Calculated properties

Formula & Space group & experimental value & Functional & Volume per atom [A^3/atom] \\
\hline
VSiO3 & R-3 & - & r2SCAN+U & 9.2 \\
DyTaRh₆ & Fm3̄m & - & DFT-r2SCAN & 15.1 \\
BaCl₂ & Fm3̄m & BaCl2 (Pnma): volume = 29.24 Å³/atom (diffraction) & r2SCAN+U & 32.0 \\
LaLu₂Y₂S₅ & I4/mmm & - & DFT-r2SCAN & 21.4 \\
Lu₃O₃(BO₃) & Pnma & - & DFT-r2SCAN & 12.1 \\
Ca3BN3 & P4/mmm & volume = 14.78 Å³/atom (diffraction) & DFT-PBE & 14.8 \\
LaPdAs & P63/mmc & - & r2SCAN+rVV10 & 22.1 \\
Ni₂PdBr₆ & C2/m & - & r2SCAN+rVV10 & 24.0 \\
Cd₂SnGeAs₄ & I4̄ & - & r2SCAN+rVV10 & 26.4 \\
FeBrCl & P6₃mc & - & r2SCAN+rVV10 & 23.0 \\
double perovskite Sr₂MgUO₆ & - & - & DFT-r2SCAN & 13.8 \\
TiMnGa & P6̄2m & - & DFT-r2SCAN & 15.3 \\
Mn₂(CO₃)(SO₃) & R3 & - & r2SCAN+U & 11.1 \\
Cs2CrI4 & P21/m & - & DFT-PBE & 52.1 \\
Rb₄NiO₃ & R3 & - & DFT-r2SCAN & 22.6 \\
LaOS & Cmce & volume = 19.43 Å³/atom (diffraction) & DFT-r2SCAN & 19.6 \\